Calculated properties

TlIF [No. 12] was studied in r²SCAN+rVV10, where its static dielectric constant κ equals 17.0. 2H-WSe2 was studied in optB86b-vdW, where its formation energy per atom equals -0.55 eV per atom. Experimentally, WSe2 (P63/mmc) has a formation enthalpy of -0.6402 eV/atom (298 K). Within r²SCAN+rVV10, for the best-conducting or the mean polarisation, CsPdH4 [No. 63] (wavelength: 633, thickness: 10) is found to have a lowest plasmon energy (best-conducting or mean polarization) of 2.25 eV and a photon energy for an interband contribution of 1 to the imaginary permittivity (light polarized along the best-conducting direction or polarization-averaged) of 3.87 eV. CaMgTi2O6 [No. 105] was studied in r2SCAN, where its formation energy per atom equals -3.31 eV per atom. ThPtP [No. 187] (wavelength: 633, thickness: 10) was studied in PBEsol, for the best-conducting or the mean polarisation (remark: above a zero of ε1 at 1.00 eV that is too damped to count), where its lowest plasmon energy (best-conducting or mean polarization) equals 15.39 eV. BaAl4O7 [Pnma] was studied in r²SCAN+rVV10, where its crystallographic density Dx equals 3.76 g/cm3, its energy above the convex hull of competing phases equals 52 meV atom⁻¹ and its cohesive energy of the solid equals 6.42 eV per atom. YPTe [Pnma] was studied in HSE06, where its theoretical smallest valence-to-conduction band separation at the same k-point equals 0.93 eV and its theoretical fundamental gap including spin–orbit effects equals 0.36 eV. Within r²SCAN+rVV10, Rb4AgPbBi2 [No. 28] is found to have a formation energy per atom of -0.38 eV per atom.